Compound  Symmetry  System  Method  Result  experimental value
HP2-SiS2  P21/c  -  PET-OMAD-S (machine-learned potential)  V/N 22 Å3/atom  SiS2 (I-42d): volume 21.34 Å³/atom (diffraction)
ordered Pd4Te0.5S0.5  P-4  shear strain of +1.5% between the [110] and [001] directions  PET-OMAD-S (machine-learned potential)  ΔE vs. the undeformed cell 0.416 meV/atom; shear stress component 0.519 GPa  -